HSE06 predicts that WAu3 (space group P63/mmc) has a lowest zone-center optical phonon frequency (negative if imaginary) of -36.22 cm-1. HSE06 predicts that TiTaSi (space group P4/nmm, #129) has a lowest zone-center optical phonon frequency (negative if imaginary) of 139.0 cm-1. BEEF-vdW predicts that NbPt₃ (space group P4/mmm, #123) has a lowest zone-center optical phonon frequency (negative if imaginary) of 73.71 cm-1. PBEsol gives CsMgBiBr₆ (space group P312, #149) a lowest zone-center optical phonon frequency (negative if imaginary) of 25.86 cm-1, an average high-frequency dielectric constant of 3.359, a directionally averaged long-wavelength refractive index of 1.833 and a n_e − n_o of -0.198. LDA gives AlNbPt2 (space group P4/mmm) a lowest zone-center optical phonon frequency (negative if imaginary) of 87.88 cm-1. PBEsol gives chalcostibite CuSbS₂ a lowest zone-center optical phonon frequency (negative if imaginary) of 30.82 cm-1, an average κ_L at 300 K of 3.180 W m⁻¹ K⁻¹ and an isotopically pure lattice thermal conductivity κ_pure at 300 K, averaged over x, y and z of 3.192 W m⁻¹ K⁻¹. As measured, CuSbS2 (Pnma) has a thermal conductivity of 1.5 W/(m K) (300 K). PBEsol predicts that SC16 GaAs (space group Pa-3) has a lowest zone-center optical phonon frequency (negative if imaginary) of 60.69 cm-1. HSE06 predicts that HfCrAg (space group P4/nmm, #129) has a lowest zone-center optical phonon frequency (negative if imaginary) of 48.17 cm-1. PBEsol gives Sc₅YN₆ (space group P2/m, #10) a lowest zone-center optical phonon frequency (negative if imaginary) of 164.0 cm-1. PBEsol predicts that Ga₂NSb (space group Pmc2₁, #26) (-1.2% uniaxial strain along [100]) has a lowest zone-center optical phonon frequency (negative if imaginary) of 39.30 cm-1. r2SCAN predicts that YScAlN₃ (space group P3m1, #156) (-1.6% uniaxial strain along [1-100]) has a lowest zone-center optical phonon frequency (negative if imaginary) of 143.2 cm-1, an average κ_L at 300 K of 7.016 W m⁻¹ K⁻¹, a κ_L perpendicular to c at 300 K of 7.158 W m⁻¹ K⁻¹, a κ_ph ∥ c at 300 K of 6.730 W m⁻¹ K⁻¹ and an isotopically pure lattice thermal conductivity κ_pure at 300 K, averaged over x, y and z of 7.016 W m⁻¹ K⁻¹. PBEsol gives ZnHfN2 (space group I-42d) a lowest zone-center optical phonon frequency (negative if imaginary) of 130.5 cm-1, an average high-frequency dielectric constant of 6.929, a directionally averaged long-wavelength refractive index of 2.632 and a n_e − n_o of 0.061. PBEsol predicts that CdInGaTe₂S₂ (space group P1, #1) has a lowest zone-center optical phonon frequency (negative if imaginary) of 55.91 cm-1. PET-MAD-S 1.6 (machine-learned potential) predicts that CaAg₄P₂ (space group Cmmm, #65) (-1.6% biaxial strain in the (001) plane) has a lowest zone-center optical phonon frequency (negative if imaginary) of 71.30 cm-1. PBEsol predicts that MgCu₂SiS₄ (space group I-42m, #121) has a lowest zone-center optical phonon frequency (negative if imaginary) of 82.99 cm-1, an average high-frequency dielectric constant of 6.945, a directionally averaged long-wavelength refractive index of 2.635 and a n_e − n_o of 0.088. PBEsol gives Ag2CdSnTe3Se (space group Cm) a lowest zone-center optical phonon frequency (negative if imaginary) of 27.39 cm-1. PBEsol gives Ta₂O₅ (space group Pmmn, #59) (-2% biaxial strain in the (001) plane) a lowest zone-center optical phonon frequency (negative if imaginary) of 20.23 cm-1, an average κ_L at 300 K of 7.220 W m⁻¹ K⁻¹ and an isotopically pure lattice thermal conductivity κ_pure at 300 K, averaged over x, y and z of 7.225 W m⁻¹ K⁻¹. In experiments on Ta2O5 (phase not stated), the thermal conductivity is 0.12 W/(m K) (cross-plane, 0.5-2.0 um sputtered film on silicon). HSE06 predicts that α-TiPd (+2.4% biaxial strain in the (100) plane, other dimensions held) has a lowest zone-center optical phonon frequency (negative if imaginary) of 73.66 cm-1. HSE06 predicts that WC-type TaC (+3.38% shear strain between [11-20] and [1-100]) has a lowest zone-center optical phonon frequency (negative if imaginary) of 504.4 cm-1. PBEsol+D3(BJ) gives CsGeO₆I (space group P312, #149) (on the lattice of RbGeO6I) a lowest zone-center optical phonon frequency (negative if imaginary) of 80.69 cm-1, an average high-frequency dielectric constant of 3.344, a directionally averaged long-wavelength refractive index of 1.829 and a n_e − n_o of -0.190. LDA gives Pb₂CaSbBr₂Cl (space group P4/mmm, #123) a lowest zone-center optical phonon frequency (negative if imaginary) of 15.78 cm-1. HSE06+D3(BJ) gives 1T-NbTe₂ (space group P-3m1, #164) (+2.25% uniaxial strain along [11-20], other dimensions held) a lowest zone-center optical phonon frequency (negative if imaginary) of 120.3 cm-1. PBEsol predicts that SrPt2ZnIn (space group I-4m2) has a lowest zone-center optical phonon frequency (negative if imaginary) of 75.96 cm-1, an ab-plane electron-phonon resistivity at 300 K of 12.16 μΩ·cm, a phonon-limited electrical resistivity ρ_c at 300 K of 10.51 μΩ·cm, an electron-phonon mass enhancement parameter λ of 0.324 and an average distance an electron travels between collisions at 300 K of 11.77 nm. HSE06 predicts that TaNbPt2 (space group C2/m) has a lowest zone-center optical phonon frequency (negative if imaginary) of 65.59 cm-1. HSE06 gives MgHfPd₂ (space group Fm-3m, #225) a lowest zone-center optical phonon frequency (negative if imaginary) of 96.89 cm-1. optB88-vdW gives LiCuSc₂Te₄ (space group I-42m, #121) a lowest zone-center optical phonon frequency (negative if imaginary) of 25.43 cm-1. PBEsol gives SrIrZn (space group P-6m2, #187) a lowest zone-center optical phonon frequency (negative if imaginary) of 106.5 cm-1, an ab-plane electron-phonon resistivity at 300 K of 5.797 μΩ·cm, a phonon-limited electrical resistivity ρ_c at 300 K of 28.49 μΩ·cm, an electron-phonon mass enhancement parameter λ of 0.136 and an average distance an electron travels between collisions at 300 K of 22.71 nm. r2SCAN gives FeIrCu₂ (space group P4mm, #99) (remark: not the ground state) a lowest zone-center optical phonon frequency (negative if imaginary) of 110.8 cm-1. HISS gives VBiO₅ (space group C2/c, #15) (on the lattice of VSbO5) a lowest zone-center optical phonon frequency (negative if imaginary) of -39.87 cm-1. PBEsol predicts that InVSe₂ (space group P-6m2, #187) has a lowest zone-center optical phonon frequency (negative if imaginary) of 18.55 cm-1. PBEsol gives Ag₂Cu₂TiS₄ (space group I-42m, #121) a lowest zone-center optical phonon frequency (negative if imaginary) of 51.98 cm-1, an average high-frequency dielectric constant of 8.521, an average κ_L at 300 K of 1.050 W m⁻¹ K⁻¹, a κ_L perpendicular to c at 300 K of 1.228 W m⁻¹ K⁻¹, a κ_ph ∥ c at 300 K of 0.694 W m⁻¹ K⁻¹ and an isotopically pure lattice thermal conductivity κ_pure at 300 K, averaged over x, y and z of 1.053 W m⁻¹ K⁻¹. PBEsol gives InGa3NAs3 (space group Pm) (+1% biaxial strain in the (010) plane) a lowest zone-center optical phonon frequency (negative if imaginary) of 53.76 cm-1.